Calculations on HfTiNi2Si2 in R3m with MACE-MPA-0+D3(BJ) (machine-learned potential) (remark: without LO-TO splitting) yield a highest Γ-point phonon frequency of 359 cm^-1.

With HSE06, we obtain for CdI3 in C2 (+2.4% isotropic strain within the (100) plane) a calculated Eg^dir of 2.899 eV and a 50th-percentile optical transition energy of 6.307 eV.

With r2SCAN, we obtain for BaSrAu3Ge4As in Pmm2 a DOS near EF (about ±0.2 eV) of 0.366 states/eV per atom.

Calculations on CTe2 in P42/mnm (at 8 GPa) with r2SCAN+D3(BJ) yield a volume strain εV of -37.10 %.

Calculations on Cd4Bi2O in I4/mmm with MACE-MPA-0 (machine-learned potential) yield a lowest zone-center optical phonon frequency (negative if imaginary) of 30.19 cm^-1.

Calculations on Ti2CrCN2 in Fmm2 (under an applied pressure of 4 GPa) with r2SCAN yield a DOS near EF (about ±0.4 eV) of 0.269 states/eV per atom and a maximum local spin moment of 2.262 Bohr magnetons.

Calculations on Zr5TaGe4 in P4/m (-1% isotropic strain within the (001) plane) with rVV10 yield a calculated band gap Eg of 0.00 eV.

With r2SCAN, we obtain for MoRh in P4/mmm a DOS near EF (about ±0.2 eV) of 0.489 states/eV per atom and an average electron speed at the Fermi level of 7.598 10⁵ m/s.

Calculations on Ta2AuNiCu2In2 in P-4m2 with SevenNet-l3i5 (machine-learned potential) (remark: doubtful: it relaxed to a cell whose proportions differ from the given one's by over 8%) yield a lowest zone-center optical phonon frequency (negative if imaginary) of 54.31 cm^-1.

With HSE06@PBE, we obtain for In5GaP6 in P3m1 (-2% isotropic strain within the (0001) plane) a calculated Eg^dir of 1.287 eV.

Calculations on SrCdYTaO6 in F-43m with SevenNet-0 (machine-learned potential) yield a mean atomic volume of 14.4 Å³/atom.

Calculations on Cs2AuH5 in I4mm (-2% isotropic strain within the (001) plane) with HSE06 yield a strain along the (001) plane normal of 1.799 %.

Calculations on AgAu3In in C2/c with PBEsol yield an E_form of -0.12 eV atom⁻¹.

Calculations on AuCrTe2 in Cm with HSE06 (remark: not the ground state) yield a magnetic moment of 0.00 μB/atom.

Calculations on HfTaCr2C4 in R-3m with PBEsol+DMFT yield a largest long-lived d-shell local moment in the paramagnetic state of 0.999 Bohr magnetons, an instantaneous d-shell moment (maximum over sites) of 2.120 Bohr magnetons and an effective mass enhancement of 2.130.

Calculations on Mn3Pt2Fe3 in R-3m (under an applied pressure of 3 GPa) with HISS (remark: not the ground state) yield a calculated band gap Eg of 0.00 eV.

With rSCAN, we obtain for CuCd2ScTe4 in Aem2 (remark: doubtful: it includes the strain energy of another functional's geometry) an E_form of -0.64 eV atom⁻¹.

With PBE0, we obtain for AsCl5 (arsenic pentachloride) in P63/mmc a calculated band gap Eg of 3.47 eV.

With r2SCAN, we obtain for Zr3Pd2Cu in Cmmm a crystallographic density Dx of 8.388 g cm⁻³, an average nearest-neighbor distance ⟨dNN⟩ of 2.848 Å, a unit-cell parameter a of 4.563 Å, a cell parameter along the b axis of 13.78 Å, a lattice constant c of 3.463 Å and a mean distance between the palladium site and the 8 closest atoms of 2.882 Å.

Calculations on CsRb2Au3Sb2 in R-3m (same cell size and shape as CsK2Au3Sb2) with HSE12 yield a strong optical absorption onset E_onset at 10 μm⁻¹ of 2.287 eV, a reflectance (589 nm) of 33.62 %, a refractive index at 589 nm of 3.744, an extinction coefficient κ (λ = 589 nm) of 0.234, a refractive index at 193 nm of 1.274 and an extinction coefficient κ (λ = 193 nm) of 1.310.

With PBEsol, we obtain for ZrNbTi2Si4 in Pmmm an E_form of -0.56 eV atom⁻¹.

With PBEsol+DMFT, we obtain for HfMo2CrN4 in P3m1 a largest long-lived d-shell local moment in the paramagnetic state of 2.005 Bohr magnetons and an instantaneous d-shell moment (maximum over sites) of 2.527 Bohr magnetons.

Calculations on SrAg2GeS3Se in P21 with HSE06 yield a mean atomic volume of 23.7 Å³/atom.

In the lab, Ni2MnAl (Fm-3m) shows a = 5.818 Å (powder, X-ray diffraction). With PBEsol, we obtain for Ni2MnAl in Fm-3m a crystallographic density Dx of 7.098 g cm⁻³, an average nearest-neighbor distance ⟨dNN⟩ of 2.474 Å, a unit-cell parameter a of 5.714 Å and a mean distance between the aluminum site and the 8 closest atoms of 2.474 Å.

With EAM (force field), we obtain for Ti5Pd in P4/mmm (+1.6% uniaxial strain along [001]) a mean atomic volume of 17.5 Å³/atom.

Calculations on LaNi2Ge in Cmcm (+1.6% isotropic strain within the (001) plane) with CHGNet 0.3.0 (machine-learned potential) yield a mean atomic volume of 18.1 Å³/atom.

With MS2, we obtain for LiSc4Ir2 in R-3m a calculated band gap Eg of 0.00 eV.

With r2SCAN, we obtain for Mg2Ni2Al in Immm (+6.75% shear strain between [001] and [100]) a DOS near EF (about ±0.2 eV) of 0.414 states/eV per atom, an E_strain of 10.58 meV atom⁻¹ and a τ of 3.314 GPa.

With HSE06, we obtain for CdBe7S5Se3 in P3m1 a calculated band gap Eg of 2.84 eV.

Calculations on Rb3MnO4 in I-42m (under an applied pressure of 2 GPa) with PBEsol yield a mean atomic volume of 19.3 Å³/atom.

Calculations on Ni3Se2 in Cmcm (on the lattice of Ni3Te2) with r2SCAN yield a DOS near EF (about ±0.2 eV) of 1.046 states/eV per atom.

Calculations on Ag2CuAu9 in C2/m with EAM (force field) yield a mean atomic volume of 16.5 Å³/atom.